We ran HSE on CdZn4Te5 (Cm) and found that its mean atomic volume is 30.2 Å³/atom. When a (001) slab of intermetallic Ti₃Cu₂Al₄ (C2/m) (6.8 Å slab) is calculated with r²SCAN, the vacuum work function is 4.30 eV. When a (010) slab of strontium yttrium gold selenide (SrYAuSe₃) (P2₁/m) (4.1 Å slab) is calculated with HSE12, the E_vac − E_CBM is 3.23 eV. Measurements on CdZn3O4 (alloy, P63mc) find a band gap of 2.46 eV (film, near-band-edge luminescence). We ran HSE on CdZn3O4 (P-43m) and found that its theoretical maximum bandgap in the neighbourhood of the Fermi energy is 1.888 eV and its theoretical E_LUMO − E_HOMO is 1.888 eV. We ran HSE03 on a neutral Ga-on-Zn antisite (site 1 of 3) in Ba2Zn4Ga3Ge (C222) (30-atom cell) and found that its electronic density of states near the Fermi level (within about 0.4 eV) is 0.364 states/eV per atom. We ran GGA-PBEsol on a (112̄0) slab of intermetallic Hf₂NiCu₃Ga₂ (P3m1) (8.2 Å slab) and found that its vacuum work function is 4.63 eV. When a neutral Sn vacancy defect (next to 3 Ge and 1 Sn) in ordered Sn₀.₂₅Si₀.₂₅Ge₀.₅ (Pm) (32-atom host supercell) is calculated with r²SCAN, the average outward displacement of the defect's nearest neighbors is -0.375 Å and the displacement d_max of the most displaced host atom is 0.517 Å. When a sheet of HfS2 (R-3m) (1 layer) is calculated with optB88-vdW, the IP is 6.74 eV.